MgSn4Se5 in C2/m was studied in HSE06, where its theoretical smallest direct gap equals 0.516 eV.
Within HSE06, Al3TaO7 in C2221 is found to have a theoretical smallest direct gap of 4.572 eV.
SiSn in Pnnm was studied in PBEsol (remark: without LO-TO splitting), where its highest zone-center phonon equals 454 cm⁻¹.
Within PET-MAD-S 1.6 (machine-learned potential), Ba2LaNbO6 in C2/m (remark: without LO-TO splitting) is found to have a highest zone-center phonon of 746 cm⁻¹.
In4GaP4Bi in Imm2 was studied in r2SCAN, where its lowest optical phonon at the zone centre (negative if imaginary) equals 22.66 cm⁻¹.
YZn5 in P6/mmm was studied in r2SCAN+SOC, where its volume equals 16.5 Å³ per atom. As measured, YZn5 (P6/mmm) has a volume of 17.00 Å³/atom (diffraction).
Ti3Ge4Si2 in C222 was studied in vdW-DF3-opt1 (remark: doubtful: it includes the strain energy of another functional's geometry), where its formation energy equals -0.48 eV per atom.
Within PBEsol+SOC, AlBPSb in P3m1 ((0001) biaxial strain, ε_∥ = +2%, ε_⊥ = 0) is found to have an energy relative to the unstrained cell of 10.51 meV/atom and a mean in-plane stress, positive in tension of 4.202 GPa.
FeB in P-6m2 was studied in PBEsol+DMFT, where its largest lasting moment of a d shell in the paramagnet equals 0.189 μB, its largest instantaneous moment of a d shell equals 1.639 μB and its mass enhancement of the quasiparticles equals 1.384.
Within PBEsol, InAl3Sb4 in I-42m ((100) biaxial strain, ε_∥ = +2%, ε_⊥ = 0) is found to have an energy relative to the unstrained cell of 8.261 meV/atom and a mean in-plane stress, positive in tension of 2.085 GPa.
Within PBEsol, HfZrCGe in P-6m2 is found to have a bulk modulus of 161 GPa.
Within LDA, K3Cu3Sb2 in R-3m (remark: doubtful) is found to have an electron effective mass of 0.30 electron masses.
Within PBEsol+D3(BJ), SrMgAgSn2 in I-4m2 is found to have a density of states within about 0.2 eV of the Fermi level of 0.210 states/eV per atom.
Within LDA, Ti2MoPd3Ge3 in Amm2 is found to have a density of states within about 0.2 eV of the Fermi level of 0.747 states/eV per atom.
Within PBEsol, Al5As3Sb2 in Imm2 (biaxially strained by +3% in the (001) plane) is found to have a theoretical band gap of 0.73 eV.
Within HSE06, Ba2Cu3AgO4 in C2/m (at p = 1.5 GPa) is found to have a lattice constant a of 11.55 Å, a lattice constant b of 5.651 Å, a lattice constant c of 5.839 Å, a density of 6.292 g/cm³, a mean distance to the nearest neighbour of 1.997 Å and a shortest distance from Ba to its first shell of neighbours of 2.555 Å.
NaBiHf2O6 in Imm2 (under uniaxial strain of +1% in the [001] direction) was studied in r2SCAN, where its energy relative to the unstrained cell equals 0.695 meV/atom and its uniaxial stress, positive in tension equals 1.693 GPa.
Within PBEsol+SOC, Co8B3C in P422 is found to have a magnetic moment of 0.58 μB per atom.
Within HSE06, Ti6Ge2Si in P-62m is found to have a theoretical band gap of 0.00 eV.
NaAlSe2 in C2/c (+1.6% biaxial strain in the (001) plane, other dimensions held) was studied in PBEsol, where its energy relative to the unstrained cell equals 1.303 meV/atom and its mean in-plane stress, positive in tension equals 0.666 GPa.
Within revTPSS, Ga3AlN2Sb2 in Cmm2 (remark: doubtful: it includes the strain energy of another functional's geometry) is found to have a formation energy of -0.01 eV per atom.
rutile germanium oxide (under uniaxial strain of +1% in the [110] direction) was studied in LDA, where its theoretical smallest direct gap equals 1.850 eV. Measurements on unstrained GeO2 (rutile, P42/mnm) find a band gap of 4.68 eV (10 K, optical absorption).
Si5Ge3 in Cm was studied in LDA, where its theoretical band gap equals 0.29 eV.
Within PBEsol, GaAl3As3Sb in R3m is found to have an elastic constant C13 of 34.74 GPa, an elastic constant C33 of 129.1 GPa, an elastic constant C44 of 32.85 GPa, a Poisson's ratio (Hill average) of 0.264, a Vickers hardness (empirical estimate) of 5.565 GPa and a longitudinal speed of sound in a polycrystal of 5.202 km/s.